Sc2SeS (space group R-3m) | SCAN | average DOS within approximately ±0.2 eV of the Fermi level: 0.490 states/eV per atom | average electron speed at the Fermi level: 4.209 10⁵ m/s
thortveitite (Sc2Si2O7) (space group C2/m), +1.2% biaxial strain in the (001) plane | rigid-ion Morse (force field) | V/N: 12 Å^3/atom [measured: unstrained Sc2Si2O7 (C2/m): volume = 11.47 Å³/atom (diffraction)]
cubic LiAl₂ (space group Fm3̄m) | GGA-PBEsol (remark: without LO-TO splitting) | highest optical phonon frequency at Γ: 475 cm⁻¹
hexagonal Pd₂Ge, -1% isotropic strain within the (0001) plane | r²SCAN | V/N: 15 Å^3/atom
hexagonal ZrPd₃Si₂ (space group P6/mmm) | PET-OMat-S (machine-learned potential) (remark: without LO-TO splitting) | highest optical phonon frequency at Γ: 376 cm⁻¹
YCuOSe (space group P4/nmm) | r²SCAN | enthalpy of formation: -2.2 eV/atom
hexagonal SrPt₃Ga₂ (space group P6/mmm) | r²SCAN | cell parameter a: 5.667 Å | lattice parameter c: 3.962 Å | theoretical density: 12.24 g cm⁻³ | ⟨dNN⟩: 2.686 Å
monoclinic Cd₃Al₃Sb₃S₂O (space group Cm) | HSE | enthalpy of formation: -0.6 eV/atom
tetragonal AlNi₃Pt₄ (space group I4/mmm) | r²SCAN | enthalpy of formation: -0.4 eV/atom
HfV2O7 (space group Pa-3) | r²SCAN (remark: without LO-TO splitting) | highest optical phonon frequency at Γ: 1055 cm⁻¹
TaNbTiSi6 (space group P2) | BEEF-vdW | enthalpy of formation: -0.5 eV/atom
rhombohedral Sr₂OS (space group R3̄m) | DFT-LDA (remark: without LO-TO splitting) | highest optical phonon frequency at Γ: 332 cm⁻¹